1. calcium thiogallate [Cccm, orthorhombic]: DFT-PBEsol (remark: without LO-TO splitting) highest phonon wavenumber at q = 0 (without LO–TO splitting) 405 cm⁻¹
2. 2H-vanadium diselenide: rVV10 density of states within about 0.2 eV of the Fermi energy 0.292 states/eV per atom, spin polarization near the Fermi level -46.42 %, largest atomic spin magnetic moment 0.937 Bohr magnetons
3. AlCuMg₂Se₄ [I4̄2m, tetragonal]: DFT-PBEsol (remark: without LO-TO splitting) highest phonon wavenumber at q = 0 (without LO–TO splitting) 343 cm⁻¹
4. MgGeAsP [I2₁2₁2₁, orthorhombic]: PET-OMAD-S (machine-learned potential) K0 60 GPa
5. Ba2SnGeO6 [P21]: MACE-MPA-0 (machine-learned potential) volume per atom 18.5 Å³/atom
6. α-lead(II) oxide [P4/nmm, tetragonal], -0.8% uniaxial strain parallel to [100]: rVV10 (remark: without LO-TO splitting) highest phonon wavenumber at q = 0 (without LO–TO splitting) 388 cm⁻¹
7. MAX-phase GaMo₂C: SCAN+rVV10 volume per atom 13.1 Å³/atom
8. Zn₂CaP₂ [P3̄m1, trigonal]: DFT-PBEsol lowest zone-center optical phonon frequency (negative if imaginary) 88.66 cm⁻¹, isotropic average of the lattice thermal conductivity tensor at room temperature 6.936 W/mK, lattice thermal conductivity κ⊥ (normal to c) at room temperature 7.800 W/mK, c-axis lattice thermal conductivity at room temperature 5.210 W/mK, isotropic average of the lattice thermal conductivity tensor at room temperature in the absence of isotopic disorder 7.165 W/mK [experimental value: thermal conductivity 3.3 W/(m K) (295 K, experimental lattice thermal conductivity)]
9. scheelite-type barium tungstate [I4₁/a, tetragonal]: DFT-PBEsol (remark: without LO-TO splitting) highest phonon wavenumber at q = 0 (without LO–TO splitting) 920 cm⁻¹ [experimental value: highest zone-centre phonon 926 cm⁻¹ (scheelite, single crystal, 300 K, Raman scattering)]
10. ZnAu₂ [Cmc2₁, orthorhombic], in the Au₂Al lattice: r2SCAN+SOC density of states within about 0.2 eV of the Fermi energy 0.315 states/eV per atom
11. SnTlF₃ [R3̄, rhombohedral]: rVV10 lowest zone-center optical phonon frequency (negative if imaginary) 49.46 cm⁻¹
12. InTl₃K₂Cl₆ [C2, monoclinic]: DFT-r2SCAN average nearest-neighbor distance at the 6-coordinate Cl site 3.191 angstrom